DFT-r2SCAN gives ScCuS2 [P3m1] a cell volume per atom of 18.1 Å³ per atom. When ScCuS2 (P3m1) is measured, the volume is 18.40 Å³/atom (diffraction).
DFT-r2SCAN gives GaAl2N2P [P3m1] a cell volume per atom of 13.7 Å³ per atom.
vdW-DF3-opt2 gives TlSbF4 [C2] (remark: doubtful: it relaxed to a cell whose proportions differ from the given one's by over 8%) a cell volume per atom of 19.3 Å³ per atom. Experimentally, TlSbF4 (P21/c) has a volume of 18.04 Å³/atom (diffraction).
SevenNet-0 (machine-learned potential) predicts that PtNiAl2 [I-4m2] has a cell volume per atom of 13.5 Å³ per atom.
MS-B86bl gives TaRu3Al2 [P4/mmm] a cell volume per atom of 14.2 Å³ per atom.
AM05 gives cubic antiperovskite Sr3NSb (biaxial ε∥ = -1%, (001) plane) a cell volume per atom of 27.0 Å³ per atom.
DFT-r2SCAN predicts that CaRu2P2 [I4/mmm] has a cell volume per atom of 16.1 Å³ per atom.
DFT-PBEsol gives KNaNb2O6 [Pm] (biaxial ε∥ = -1.5%, (001) plane) a cell volume per atom of 12.5 Å³ per atom.
MS1 predicts that TaTiCN [P-6m2] has a cell volume per atom of 10.7 Å³ per atom.
LAK predicts that La2TeS [P63/mmc] has a cell volume per atom of 31.2 Å³ per atom.
DFT-HSE06 predicts that SrPt2Zn3 [P6/mmm] has a cell volume per atom of 18.7 Å³ per atom.
DFT-HSE06 gives MgTiRuIr [Imm2] a cell volume per atom of 14.4 Å³ per atom.
DFT-HSE06 gives HAlO2 [R3m] a cell volume per atom of 7.9 Å³ per atom. As measured, HAlO2 (Pnma) has a volume of 7.38 Å³/atom (diffraction).
rVV10 predicts that Zr2SSeTe2 [P3m1] (-2% biaxial strain in the (0001) plane) has a cell volume per atom of 27.4 Å³ per atom.
DFT-r2SCAN predicts that KCuCl2 [I-42d] (biaxial ε∥ = +0.75%, (001) plane) has a cell volume per atom of 24.1 Å³ per atom.
PET-OMAD-S (machine-learned potential) predicts that HfO2 [P4_2/nmc] (biaxial ε∥ = +3%, (110) plane) has a cell volume per atom of 11.4 Å³ per atom. When unstrained HfO2 (P21/c) is measured, the volume is 11.53 Å³/atom (diffraction).